## LiGaAl₂SnAs₄ in No. 160
hybrid DFT (HSE06) results
calculated band gap: 1.49 eV

## ScMo₂S₄Cl₃ in No. 149, start: r²SCAN
GW (G0W0@r²SCAN) results
calculated band gap: 2.02 eV

## Ba₁₁CdTe₄O₂₄ in No. 88
hybrid DFT (HSE06) results
calculated band gap: 4.66 eV

## half-Heusler ZrRhSb
DFT (r2SCAN) results
calculated band gap: 1.30 eV

## ZnAlON in P3m1
DD-r²SCANH with spin-orbit coupling results
calculated band gap: 4.82 eV

## ZnAl₂GeN₄ in No. 111
DD-RSH-CAM with spin-orbit coupling results
calculated band gap: 4.52 eV

## FeGa₂N₃ in No. 119
DFT (r2SCAN) results
calculated band gap: 1.75 eV

## Pt₂BiS in No. 129
DFT (r2SCAN) results
calculated band gap: 0.00 eV

## ScMo₃O₇(OH) in No. 186
r²SCAN+U results
calculated band gap: 2.13 eV

## Ga2Al4Sb3As3 in C2
r²SCAN+rVV10 results
calculated band gap: 1.31 eV

## Li₂Ca₂GaAlN₄ in No. 4
hybrid DFT (HSE06) results
calculated band gap: 3.88 eV

## YTaRu₄Sn₂ in No. 141
DFT (r2SCAN) results
calculated band gap: 0.00 eV

## zinc-blende BP in No. 216
DD-r²SCANH results
calculated band gap: 1.99 eV
lab value: band gap = 2.0 eV (300 K)

## delafossite AgScO₂
an optimally tuned hybrid with spin-orbit coupling results
calculated band gap: 4.31 eV
lab value: optical gap = 3.8 eV (powder, diffuse reflectance)

## SrPbLuTaO6 in P21
hybrid DFT (HSE06) results
calculated band gap: 4.88 eV

## TlSnF₆ in No. 148
DFT (r2SCAN) results
calculated band gap: 0.00 eV

## Al₂GeO₅ in No. 63
TASK results
calculated band gap: 5.94 eV

## CuGaGeSiAs2P2 in P1
hybrid DFT (HSE06) results
calculated band gap: 1.36 eV

## LaAg₃O₆ in No. 12
hybrid DFT (HSE06) results
calculated band gap: 1.81 eV

## Li₃MgZrNb₃W₄O₂₄ in No. 3
hybrid DFT (HSE06) results
calculated band gap: 3.57 eV

## In₄Se₅ in No. 87
DFT (r2SCAN) results
calculated band gap: 0.00 eV

## K₂NiO₃ in No. 63
r²SCAN+U results
calculated band gap: 0.75 eV

## SrSc₂Se₄ in No. 10
hybrid DFT (HSE06) results
calculated band gap: 1.60 eV

## CdZnAs₄ in No. 14
hybrid DFT (HSE06) results
calculated band gap: 0.97 eV

## monoclinic Ga2S3 in Cc
an optimally tuned hybrid with spin-orbit coupling results
calculated band gap: 3.51 eV
lab value: optical gap = 3.44 eV (α, monoclinic)

## ZnInAl₃As₄Se in No. 160
hybrid DFT (HSE06) results
calculated band gap: 1.51 eV

## Li₂MnSi₂O₆ in No. 43
r²SCAN+U results
calculated band gap: 4.07 eV

## RuIn₃ in No. 136
DD-RSH-CAM with spin-orbit coupling results
calculated band gap: 0.37 eV

## MgZnSi2P4 in P21
r²SCAN+rVV10 results
calculated band gap: 1.73 eV

## WBSe₃ in No. 164
DD-r²SCANH with spin-orbit coupling results
calculated band gap: 1.70 eV

## γ-MgH2 in Pbcn
hybrid DFT (HSE06) results
calculated band gap: 4.74 eV

## BaSr₂Be₄Si₄B₄O₂₁ in No. 31
hybrid DFT (HSE06) results
calculated band gap: 8.02 eV